Calculations on Ti₂InC MAX phase with PBE0 yield an elastic stiffness coefficient c33 of 284 GPa, an elastic stiffness coefficient c44 of 99.3 GPa and an elastic stiffness coefficient c66 of 123 GPa. Calculations on antifluorite dimagnesium plumbide with SCAN yield an elastic stiffness coefficient c33 of 76.1 GPa, an elastic stiffness coefficient c44 of 32.4 GPa and an elastic stiffness coefficient c66 of 32.4 GPa. As measured, it has a C44 of 30.9 GPa. With RPBE, we obtain for CeRhAs (Pnma) an elastic stiffness coefficient c33 of 185 GPa, an elastic stiffness coefficient c44 of 25.5 GPa and an elastic stiffness coefficient c66 of 32.8 GPa. With vdW-DF-cx, we obtain for chalcopyrite cadmium germanium diarsenide an elastic stiffness coefficient c33 of 75.9 GPa, an elastic stiffness coefficient c44 of 37.8 GPa and an elastic stiffness coefficient c66 of 35.9 GPa. Experimentally, CdGeAs2 (I-42d) has a C33 of 86.6 GPa (single crystal), a C44 of 42.1 GPa (tetragonal, single crystal, 298 K) and a C66 of 42.3 GPa (single crystal). With vdW-DF-cx, we obtain for MgCu2-type ZrFe₂ an elastic stiffness coefficient c33 of 246 GPa, an elastic stiffness coefficient c44 of 86.0 GPa and an elastic stiffness coefficient c66 of 86.0 GPa. With optB86b-vdW, we obtain for copper an elastic stiffness coefficient c33 of 188 GPa, an elastic stiffness coefficient c44 of 83.1 GPa and an elastic stiffness coefficient c66 of 83.1 GPa. Measurements on Cu (Fm-3m) find a C44 of 75.4 GPa (single crystal, 298 K, adiabatic) and a C66 of 75.2 GPa (single crystal). With vdW-DF2, we obtain for GGG (GGG) an elastic stiffness coefficient c33 of 228 GPa, an elastic stiffness coefficient c44 of 75.9 GPa and an elastic stiffness coefficient c66 of 75.9 GPa. In the lab, it shows a C44 of 90.42 GPa (garnet, single crystal). Calculations on α-Ti (P63/mmc) with r2SCANh yield an elastic stiffness coefficient c33 of 214 GPa, an elastic stiffness coefficient c44 of 67.1 GPa and an elastic stiffness coefficient c66 of 64.3 GPa. Measurements on it find a C33 of 180.7 GPa (single crystal), a C44 of 46.7 GPa (hexagonal, single crystal, 293 K) and a C66 of 35 GPa (hcp). With r2SCAN+D3, we obtain for chalcopyrite copper gallium ditelluride (#122) an elastic stiffness coefficient c33 of 81.8 GPa, an elastic stiffness coefficient c44 of 38.5 GPa and an elastic stiffness coefficient c66 of 38.9 GPa. Calculations on γ-trigermanium tetranitride (#227) with r2SCANh yield an elastic stiffness coefficient c33 of 425 GPa, an elastic stiffness coefficient c44 of 253 GPa and an elastic stiffness coefficient c66 of 253 GPa. Calculations on B2 ruthenium monoaluminide with HSEsol yield an elastic stiffness coefficient c33 of 375 GPa, an elastic stiffness coefficient c44 of 136 GPa and an elastic stiffness coefficient c66 of 136 GPa. With MS2, we obtain for rock salt palladium monohydride an elastic stiffness coefficient c33 of 234 GPa, an elastic stiffness coefficient c44 of 64.8 GPa and an elastic stiffness coefficient c66 of 64.8 GPa. With BEEF-vdW, we obtain for lutecium (#194) an elastic stiffness coefficient c33 of 95.5 GPa, an elastic stiffness coefficient c44 of 29.9 GPa and an elastic stiffness coefficient c66 of 30.9 GPa. Experimentally, it has a C33 of 81.83 GPa (hcp, single crystal, 198 K), a C44 of 26.8 GPa (single crystal) and a C66 of 28.03 GPa (hcp, single crystal, 198 K). With revPBE, we obtain for ammonium chloride (#215) an elastic stiffness coefficient c33 of 36.9 GPa, an elastic stiffness coefficient c44 of 4.0 GPa and an elastic stiffness coefficient c66 of 4.0 GPa. Calculations on columbium with LDA yield an elastic stiffness coefficient c33 of 276 GPa, an elastic stiffness coefficient c44 of 10.1 GPa and an elastic stiffness coefficient c66 of 10.1 GPa. Measurements on it find a C44 of 28.73 GPa (bcc, single crystal, 300 K). With HSE, we obtain for calcium metagermanate perovskite (#62) an elastic stiffness coefficient c33 of 352 GPa, an elastic stiffness coefficient c44 of 134 GPa and an elastic stiffness coefficient c66 of 150 GPa. Calculations on Tl2SeO4 (Pnma) with r2SCAN+rVV10 yield an elastic stiffness coefficient c33 of 39.3 GPa, an elastic stiffness coefficient c44 of 7.4 GPa and an elastic stiffness coefficient c66 of 12.2 GPa. With r2SCAN+rVV10, we obtain for C15 NbCr2 (Fd-3m) an elastic stiffness coefficient c33 of 317 GPa, an elastic stiffness coefficient c44 of 75.5 GPa and an elastic stiffness coefficient c66 of 75.5 GPa. Calculations on chalcopyrite copper thiogallate with BLYP yield an elastic stiffness coefficient c33 of 92.1 GPa, an elastic stiffness coefficient c44 of 47.1 GPa and an elastic stiffness coefficient c66 of 47.0 GPa. Calculations on CsCl-type TmCd (#221) with optB86b-vdW yield an elastic stiffness coefficient c33 of 86.0 GPa, an elastic stiffness coefficient c44 of 48.6 GPa and an elastic stiffness coefficient c66 of 48.6 GPa. Calculations on BIBO (BIBO) with RPBE (remark: it relaxed far from the starting structure) yield an elastic stiffness coefficient c33 of 117 GPa, an elastic stiffness coefficient c44 of 7.1 GPa and an elastic stiffness coefficient c66 of 61.6 GPa. With vdW-DF2, we obtain for corundum-type dititanium trioxide (#167) an elastic stiffness coefficient c33 of 275 GPa, an elastic stiffness coefficient c44 of 88.9 GPa and an elastic stiffness coefficient c66 of 87.4 GPa. Calculations on hcp Tm (P63/mmc) with rev-vdW-DF2 yield an elastic stiffness coefficient c33 of 96.0 GPa, an elastic stiffness coefficient c44 of 30.7 GPa and an elastic stiffness coefficient c66 of 31.4 GPa. In experiments on it, the C33 is 81.5 GPa (ultrasonic velocities at room temperature) and the C44 is 28.2 GPa (ultrasonic velocities at room temperature). With vdW-DF2, we obtain for NaCl-type ytterbium(II) telluride an elastic stiffness coefficient c33 of 83.0 GPa, an elastic stiffness coefficient c44 of 18.8 GPa and an elastic stiffness coefficient c66 of 18.8 GPa.